Simulation summary

With PBEsol, we obtain for AlGa2PAs2 (space group I-4m2) (uniaxial strain ∥ [100]: +3%, transverse dimensions constant) (remark: doubtful) a mean electronic relative permittivity of 11.62 and a long-wavelength refractive index (mean over directions) of 3.409. With HSE06, we obtain for CaMnRhP2 (space group I-4m2) ([100] axis strained uniaxially by +1%) (remark: without LO-TO splitting) a highest zone-center phonon frequency of 404 cm-1. Experiment gives unstrained ZnS (P63mc) a volume of 19.81 Å³/atom (diffraction). With MACE-MPA-0 (machine-learned potential), we obtain for ZnS (space group P3m1) (biaxial ε∥ = -1%, (11-20) plane) a volume of 20 Å³/atom. With PBEsol, we obtain for Mg3BN3 (space group P4/mmm) (biaxial ε∥ = -2%, (001) plane) (remark: doubtful: two programs disagree under PBEsol) a lattice thermal conductivity along the c axis at 300 K of 14.79 W/(m K). Experimentally, BeF2 (phase not stated) has a formation enthalpy of -1014 kJ/mol (298 K). With RPA@r2SCAN, we obtain for BeF2 (space group I-42d) a formation energy of -3.5 eV/atom. Calculations on BaAs2B2O7 (space group R32) with mTASK yield a hole mass (harmonic mean over directions) of 1.379 m_e. With LDA, we obtain for 4H-SnS2 a volume of 22 Å³/atom. With PBEsol, we obtain for TiPtNiZn (space group I-4m2) ([100] axis strained uniaxially by -0.75%) (remark: doubtful: the average over energy may be far from the value at the Fermi level itself, and can even change the other way) a density of states within about 0.2 eV of the Fermi level of 0.649 states/eV per atom.